We ran DFT-PBEsol on fluorite-type cobalt disilicide (Fm-3m) ((111)-plane biaxial strain: -2.25%) and found that its volume is 12.2 Å³/atom. Measurements on unstrained CoSi2 (Fm-3m) find a volume of 12.87 Å³/atom (diffraction).
When WTi4C5 (R-3m) (+1% biaxial strain in the (10-10) plane) is calculated with PET-OMAD-S (machine-learned potential), the volume is 10.1 Å³/atom.
When wurtzite cadmium selenide (P63mc) is calculated with DFT-PBEsol, the volume is 28.2 Å³/atom. In the lab, it shows a volume of 28.05 Å³/atom (diffraction).
When K2SeBr6 (Fm-3m) (+2.25% biaxial strain in the (001) plane) is calculated with DFT-PBEsol, the volume is 31.4 Å³/atom. Experimentally, unstrained K2SeBr6 (Fm-3m) has a volume of 30.91 Å³/atom (diffraction).
We ran GFN1-xTB (tight binding) on SiC (Imm2) and found that its volume is 11.5 Å³/atom. In experiments on SiC (24-layer polytype, R3m), the volume is 10.37 Å³/atom (diffraction).
When ZrTi3O8 (C222) (+1.6% biaxial strain in the (010) plane) is calculated with PET-MAD-S 1.6+D3(BJ) (machine-learned potential), the volume is 12.1 Å³/atom.
We ran DFT (LDA) on ordered PbS0.2Se0.2Te0.6 (I4mm) (-0.8% strain applied along the [001] axis) and found that its volume is 29.5 Å³/atom.
When TaWMo3P5 (P3m1) is calculated with PET-MAD-S 1.6 (machine-learned potential), the volume is 14.7 Å³/atom.
When ordered In0.25Ga0.25Al0.5N (Cm) ((001)-plane biaxial strain: -1.6%) is calculated with PET-OMAD-S+D3(BJ) (machine-learned potential), the volume is 11.4 Å³/atom.
We ran DFT-PBEsol on GaAlSb2 (P3m1) and found that its volume is 28.9 Å³/atom.
We ran DFT-PBE on SrCdF4 (R-3m) and found that its volume is 15.3 Å³/atom.
We ran PET-OMat-S (machine-learned potential) on CdSeO3 (cadmium selenite) (Pnma) and found that its volume is 12.3 Å³/atom. In experiments on it, the volume is 13.43 Å³/atom (298 K, diffraction).